Pd6BBi2 (No. 225) by PET-OMAD-S (machine-learned potential) → bulk modulus 136 GPa
Hf2Sn3S9Se (No. 8) by PET-MAD-S 1.6+D3(BJ) (machine-learned potential) → bulk modulus 36 GPa
Au2In3Sb (P-4m2) by hybrid DFT (HSE06) → bulk modulus 68 GPa
Ca4Ir4RuAu3 (No. 10) by DFT (PBEsol) → bulk modulus 143 GPa
Ca6NiAs2 (No. 189) by DFT (PBEsol) → bulk modulus 42 GPa
TiMnSb (No. 129) by GAM → bulk modulus 90 GPa
ZnAl4As4Se (No. 160) by DFT (PBEsol) → bulk modulus 70 GPa
ordered Mg0.5Hg0.5O (No. 166) by hybrid DFT (HSE06) → bulk modulus 103 GPa
ordered Al2Sn0.5Si0.5Te (No. 82) by DFT (r2SCAN) → bulk modulus 52 GPa
SrIr2As2 (I4/mmm) by DFT (PBEsol) → bulk modulus 100 GPa
BaPdCuGa2 (No. 129) by PET-OMat-S (machine-learned potential) → bulk modulus 46 GPa
Sr5CaZn6 (No. 65) by DFT (PBEsol) → bulk modulus 30 GPa
MnCo3Ni3 (P63/m) by MEAM (force field) → bulk modulus 193 GPa
Ga2Se5 (No. 12) by r2SCAN+D3(BJ) → bulk modulus 23 GPa
Ca2Pd2Bi (No. 127) by PET-MAD-S 1.6 (machine-learned potential) (remark: doubtful: it relaxed to a cell whose proportions differ from the given one's by over 8%) → bulk modulus 59 GPa
RbAg3Te2 (No. 12) by HISS → bulk modulus 10 GPa
Pt4Zn3Au (No. 42) by PET-OMAD-S (machine-learned potential) → bulk modulus 190 GPa
LiCd2GaSe2S2 (No. 42) by MACE-MPA-0 (machine-learned potential) → bulk modulus 40 GPa
Zr5TiN (No. 8) by PET-OMat-S (machine-learned potential) → bulk modulus 102 GPa
ordered Mg0.5Zn0.5Sc (No. 99) by DFT (PBEsol) → bulk modulus 58 GPa
LiRhSe2 (No. 164) by N12 → bulk modulus 62 GPa
Y3IrO7 (C2221) by SevenNet-l3i5 (machine-learned potential) (remark: not the ground state) → bulk modulus 141 GPa
La8PdSn2 (No. 12) by DFT (PBEsol) → bulk modulus 45 GPa
Mg2ZnS2Se (No. 36) by PET-MAD-S 1.6+D3(BJ) (machine-learned potential) → bulk modulus 62 GPa
Co5Pd3 (No. 38) by MEAM (force field) → bulk modulus 278 GPa
Na3Cu3P2Se4S4 (No. 1) by PET-OMat-S+D3(BJ) (machine-learned potential) → bulk modulus 40 GPa
Mg3RhCu2 (P-3m1) by DFT (PBEsol) → bulk modulus 92 GPa
BaLaNO (No. 29) by DFT (PBEsol) → bulk modulus 59 GPa
Bi2Te2S (No. 12) by r2SCAN+D3(BJ) → bulk modulus 31 GPa
Mg2GeO4 (Imma) by SevenNet-l3i5 (machine-learned potential) → bulk modulus 148 GPa [observed: Mg2GeO4 (Pnma): bulk modulus = 120 GPa (Brillouin spectroscopy)]
Ti2TaC2N (No. 164) by MACE-MPA-0 (machine-learned potential) → bulk modulus 305 GPa
Au7Ag3 (C2/m) by PET-OMat-S (machine-learned potential) → bulk modulus 120 GPa